The (001) face of tetragonal Bi2OSe2 (space group P4/nmm, #129) was studied in r2SCAN+rVV10, where its surface energy σ equals 0.3 J/m^2.

Within r2SCAN, hexagonal Zr6NiSn2 (space group P-62m, #189) is found to have a net spin moment of 0.0 μ_B/atom.

Within r2SCAN, tetragonal ScInS3 (space group I4_1/amd, #141) (element: In) is found to have a mean In 3d5/2 core-level shift due to screening of 0.94 eV.

triclinic ordered CuIn0.5Al0.5Se1.5S0.5 (space group P1, #1) was studied in r2SCAN, where its E_f equals -0.7 eV per atom.

Within SCAN, HfSiO4 (space group I41/amd) is found to have a calculated E_gap of 5.9 eV. Experiment gives HfSiO4 (amorphous) a band gap of 6.0 eV.

The (20-21) face of hexagonal LaPt2B (space group P6_222, #180) was studied in r2SCAN, where its surface energy σ equals 1.4 J/m^2.

Within PBEsol, rock-salt ScAs (space group Fm-3m) is found to have a calculated density of 5.03 g/cm3, an energy relative to the most stable decomposition products of -304 meV per atom and a DOS at the Fermi level of 0.14 per eV per atom.

Within r2SCAN+rVV10, the (11-20) face of aluminum nitride (AlN) is found to have a surface energy σ of 2.7 J/m^2.

Within r2SCAN, the (100) face of tetragonal Ag2BeSiO4 (space group I-4, #82) is found to have a VBM depth below vacuum of 5.8 eV.

The (12-38) face of rhombohedral Mn2Fe5Al (space group R-3m, #166) was studied in r2SCAN, where its surface energy σ equals 2.1 J/m^2.

Within r2SCAN, orthorhombic yttrium orthoaluminate (YAlO3) (space group Pnma, #62) is found to have a bulk elastic modulus of 210 GPa. Measurements on it find a bulk modulus of 200.4 GPa.

Within r2SCAN+rVV10, hcp gadolinium is found to have a shear modulus of elasticity of 26 GPa and a Young's modulus of 64 GPa. In experiments on Gd (P63/mmc), the shear modulus is 21.8 GPa (α, 298 K) and the Young's modulus is 56.2 GPa.

Within r2SCAN, Pb5Hf2Ti3O15 (space group Pmm2) is found to have a calculated density of 8.75 g/cm3, an energy relative to the most stable decomposition products of 20 meV per atom and a cohesive energy (E_coh) of 5.96 eV per atom.

ZnSiAsP (space group Cc) was studied in r2SCAN, where its bulk elastic modulus equals 85 GPa.

Within HSEsol, vysotskite (palladium sulfide) is found to have a calculated E_gap of 0.9 eV. Measurements on it find a band gap of 1.6 eV (approximate, n-type).

rhombohedral Bi2InSe4 (space group R-3m, #166) (element: Bi) was studied in r2SCAN, where its mean Bi 4f7/2 core-level shift due to screening equals -0.09 eV.

Within r2SCAN, delafossite KCeS2 (remark: the magnetic order is undecided) is found to have a maximum magnetic moment on an individual atom of 1.00 μB, a volume magnetization μ0M of 0.10 T and an E(lowest non-FM order) − E(FM) of 0.0 meV per magnetic atom. Experiment gives it an ordered moment of 0.32 μB (delafossite, rhombohedral, for Ce, 0.072 K, neutron powder diffraction).

Within r2SCAN+rVV10, Zr2B (space group R-3m) is found to have a net spin moment of 0.0 μ_B/atom.

The (11-20) face of rhombohedral ordered Hg0.5Zn0.5S (space group R3m, #160) was studied in r2SCAN, where its surface energy σ equals 0.3 J/m^2.

monoclinic NbWS4 (space group Pm, #6) was studied in rev-vdW-DF2, where its calculated E_gap equals 0.0 eV.

stannite Cu2CdGeTe4 was studied in r2SCAN+rVV10, where its calculated density equals 6.05 g/cm3, its energy relative to the most stable decomposition products equals 13 meV per atom and its cohesive energy (E_coh) equals 3.14 eV per atom. As measured, it has a density of 6.12 g/cm³ (stannite, 300 K, X-ray).

Within r2SCAN, monoclinic Ti16NiSi31 (space group C2, #5) is found to have a bulk elastic modulus of 147 GPa.

Within DD-RSH-CAM with spin-orbit coupling, orthorhombic Rb2AgNbSe4 (space group Fddd, #70) is found to have a calculated E_gap of 3.4 eV.

The (012) face of monoclinic samarium orthoantimonate (SmSbO4) (space group P2_1/c, #14) was studied in r2SCAN, where its surface energy σ equals 1.2 J/m^2.

Within r2SCAN+rVV10, the (131) face of orthorhombic Hf4RhCu (space group Cmmm, #65) is found to have a vacuum work function of 4.2 eV.

Within DD-r2SCANH with spin-orbit coupling, monoclinic InAl2Sb3 (space group Cc, #9) is found to have a calculated E_gap of 1.5 eV.

Within r2SCAN, Rh3Te8 (space group R-3) is found to have an E_f of -0.4 eV per atom.

The (103) face of orthorhombic NaLi6Au5 (space group Immm, #71) was studied in r2SCAN, where its vacuum work function equals 2.8 eV.

The (210) face of tetragonal Ti2Zn3 (space group P4/m, #83) was studied in r2SCAN, where its surface energy σ equals 1.7 J/m^2.

Within HSE06, HfWO4 (space group Cmmm) is found to have a calculated min. direct gap of 0.71 eV.

Within r2SCAN+rVV10, monoclinic InGe3Bi (space group P2_1/m, #11) is found to have an atomic volume of 24 Å³/atom.

tetragonal V4Cr5 (space group I4/mmm, #139) was studied in r2SCAN, where its E_f equals 0.1 eV per atom.